Computed values

| Formula | Symmetry | Method | Average volume per atom [Å3/atom] | lab value |
|---|---|---|---|---|
| NbWS4 | Cm, #8 | rev-vdW-DF2 | 18.4 | - |
| ordered Si1.5Ge0.5C | I-4m2, #119 | DFT (PBE) | 13.4 | - |
| KFeCl3 | Pnma | PET-OMat-S (machine-learned potential) | 24.4 | volume 23.70 Å³/atom (diffraction) |
| LiAlO2 | P4/mmm | MACE-MPA-0 (machine-learned potential) | 7.8 | LiAlO2 (P41212): volume 10.52 Å³/atom (diffraction) |